Computed values

| Crystal | Symmetry | Case | Functional | Volume [Å³ per atom] | experimental value |
|---|---|---|---|---|---|
| N₂TeZr₂ | P3̄m1 | -0.75% [112̄0] uniaxial strain | MACE-MPA-0 (machine-learned potential) | 16.9 | - |
| SbGaSeTe2 | R3m | at 4 GPa | r2SCAN+D3(BJ) | 25.6 | - |
| PtHgF6 | R-3 | +0.8% uniaxial strain along [0001] | HSE06 | 15.0 | - |
| InPbPt₁₀ | Pmmm | - | r2SCAN+rVV10 | 16.0 | - |
| Cu₂GeMnS₄ | I4̄2m | - | SCAN | 18.8 | - |
| AuZn₅ | P2₁/m | ε_biax = -1.5% in the (010) plane | r2SCAN | 14.7 | - |
| Ca4SbAsBr2 | I-4m2 | - | PBEsol | 28.7 | - |
| Al₃Ru₂ | I4/mmm | at 5 GPa | PBEsol | 13.1 | - |
| MoPt₁₄V | Imm2 | - | PBEsol | 14.9 | - |
| AuCuK₂Se₂ | C2/m | ε_biax = -0.75% in the (010) plane | HSE06 | 32.1 | - |
| AsBa₄Hg₂P₃ | P1 | Cm chemical order, 44% hetero-pairs | r2SCAN | 31.4 | - |
| Pt | Im-3m | - | SevenNet-l3i5 (machine-learned potential) | 15.9 | Pt (Fm-3m): volume = 15.09 Å³/atom (diffraction) |